DFT results

When ZnIn4As4S in R3m is calculated with HSE06 hybrid DFT, the electron effective mass m* is 0.05 mₑ. When AgMgLiTe2 in No. 119 is calculated with r2SCAN meta-GGA, the volumetric mass density is 4.641 g cm⁻³, the mean distance to the closest neighbouring atom is 3.001 Å, the lattice constant a is 4.348 Å, the unit-cell parameter c is 14.93 Å and the mean Li-site bond distance (CN = 8) is 3.610 Å. When CdZn6S7 in R3m (+1.8% shear strain between [11-20] and [0001]) is calculated with HSE06 hybrid DFT, the computed direct band gap is 2.753 eV, the strain energy per atom is 0.559 meV per atom and the tangential stress is 0.481 GPa. When Be4Te3Se in No. 38 ((010) plane strained biaxially by +3%, remaining dimensions unchanged) is calculated with HSE06 hybrid DFT, the mean distance to the closest neighbouring atom is 2.389 Å, the shortest Be–X distance (X in the first shell) is 2.319 Å and the first-shell Be bond distance (max.) is 2.547 Å. We ran r2SCAN meta-GGA on Ga5InB2N8 in No. 160 (remark: without LO-TO splitting) and found that its top zone-centre optical mode is 1181 1/cm. We ran r2SCAN meta-GGA on BaPbGa2Al2Se8 in P422 and found that its max. Γ phonon freq. (computed cell) is 396.2 1/cm and its formation energy referenced to the P4/nbm phases of PbGaAlSe4 and BaGaAlSe4 is 3.805 meV per atom. When W3Nb in No. 123 is calculated with DFT (PBEsol), the B_0 is 290 GPa. We ran DFT (PBEsol) on Mg2BN2Cl in No. 15 (constrained to the Mg2BN2Br lattice) and found that its lowest ω_opt(Γ) (< 0 if imaginary) is 59.19 1/cm. When Co3Ni2Ag in No. 123 is calculated with r2SCAN meta-GGA, the average volume per atom is 11.9 Å^3/atom. We ran HSE12s+SOC on zinc orthotitanate in No. 74 and found that its computed direct band gap is 3.789 eV. In experiments on Zn2TiO4 (cubic inverse spinel, Fd-3m), the optical gap is 3.56 eV (direct Tauc plot, phase assigned within multiphase powder, diffuse reflectance Tauc plot). When HgAg2Cl2Br2 in No. 5 (sheared by +1.12% between the [001] and [010] axes) is calculated with GFN1-xTB (tight binding), the strain energy per atom is 0.052 meV per atom and the tangential stress is 0.043 GPa. When B3GaAs4 in No. 156 is calculated with DFT (PBEsol), the average volume per atom is 15.5 Å^3/atom. We ran r2SCAN0 on BeCd4Se2Te3 in No. 44 and found that its computed direct band gap is 2.417 eV. When CrCe3N in No. 221 is calculated with DFT (PBEsol), the B_0 is 74 GPa. When Zn2HgMgS4 in No. 121 is calculated with r2SCAN+D3(BJ), the reciprocal of the direction-averaged inverse hole effective mass is 0.465 mₑ. When Cu2Ni2AgAuIn4 in Cm is calculated with PET-OMat-S (machine-learned potential), the B_0 is 88 GPa. We ran optB88-vdW on VTl2F6 in No. 225 and found that its magnetization M is 0.11 Bohr magnetons per atom. We ran AM05 on Al3Co2Rh in No. 123 and found that its mean density of states in a window of roughly ±0.4 eV centred on E_F is 0.434 states/eV per atom and its largest atomic spin magnetic moment is 0.000 Bohr magnetons. We ran GLLB-SC on SnSiO4 in No. 65 ((010) plane strained biaxially by +3%, remaining dimensions unchanged) and found that its computed bandgap is 3.67 eV. We ran rVV10 on Ga3ZnY in No. 107 and found that its mean density of states in a window of roughly ±0.2 eV centred on E_F is 0.248 states/eV per atom. We ran r2SCAN meta-GGA on TaHfN in No. 156 and found that its resistivity ρ at 300 K is 20.6 uOhm cm. When Ba3Ca4O7 in Immm is calculated with AM05, the computed direct band gap is 2.263 eV. When SrTiP2O8 in P-3 is calculated with DFT (PBEsol), the average volume per atom is 12.6 Å^3/atom. Experimentally, SrTiP2O8 (C2/c) has a volume of 12.90 Å³/atom (293 K, diffraction). We ran PET-MAD-S 1.6+D3(BJ) (machine-learned potential) on AuBa2As in No. 166 (remark: without LO-TO splitting) and found that its top zone-centre optical mode is 135 1/cm.